Computed values

## CaPdGa4 (Pmma)
r2SCAN results
volume: 18.6 Å³ per atom

## orthorhombic Na2LiI3 (Immm)
r2SCAN+rVV10 results
volume: 30.7 Å³ per atom

## tetragonal Sc5CuAg4 (P4/mmm)
r2SCAN results
volume: 19.3 Å³ per atom

## orthorhombic KNpTaO6 (Imma)
r2SCAN results
volume: 17.0 Å³ per atom

## triclinic Rb2Fe2Br7 (P1)
r2SCAN+U+rVV10 results
volume: 34.4 Å³ per atom

## triclinic Mg3FeO4 (P-1)
r2SCAN+U results
volume: 9.6 Å³ per atom

## cubic Ti3In (Pm-3m)
r2SCAN results
volume: 18.7 Å³ per atom

## EuYbHg2Bi4 (I4mm)
r2SCAN+rVV10 results
volume: 27.9 Å³ per atom

## rhombohedral La2NF (R-3m)
r2SCAN results
volume: 18.3 Å³ per atom

## As2S3 (R-3m)
r2SCAN+rVV10 results
volume: 20.4 Å³ per atom
experiment: As2S3 (P21/c): volume 23.14 Å³/atom (diffraction)

## PbCrSeO6 (C2)
r2SCAN results
volume: 12.8 Å³ per atom

## monoclinic BeMnSi2O6 (C2/c)
r2SCAN+U results
volume: 10.8 Å³ per atom

## NaBaGaS3 (Pnma)
r2SCAN results
volume: 25.2 Å³ per atom
experiment: volume 24.86 Å³/atom (296 K, diffraction)

## monoclinic CoRuS4 (P21/c)
r2SCAN results
volume: 14.9 Å³ per atom

## monoclinic Li6CoFe(CO3)2(PO4)2 (Pm)
r2SCAN+U results
volume: 10.1 Å³ per atom

## KAgPaSe4 (P21/m)
r2SCAN+rVV10 results
volume: 26.1 Å³ per atom

## cubic Sr2AuScO6 (Fm-3m)
r2SCAN results
volume: 12.9 Å³ per atom

## monoclinic Li3MnV2Se6 (C2/m)
r2SCAN results
volume: 18.7 Å³ per atom

## monoclinic Y2MgRh2 (C2/c)
r2SCAN results
volume: 21.0 Å³ per atom

## monoclinic La6Co3Ge (P21/m)
r2SCAN results
volume: 27.2 Å³ per atom

## Ni12Pt2Si7 (P-6)
r2SCAN results
volume: 11.3 Å³ per atom

## Ba3PbUS6 (R-3c)
r2SCAN+rVV10 results
volume: 28.8 Å³ per atom

## monoclinic BaCu6Te6S (P2)
r2SCAN results
volume: 23.8 Å³ per atom

## V14WFe (Cmmm)
r2SCAN results
volume: 13.3 Å³ per atom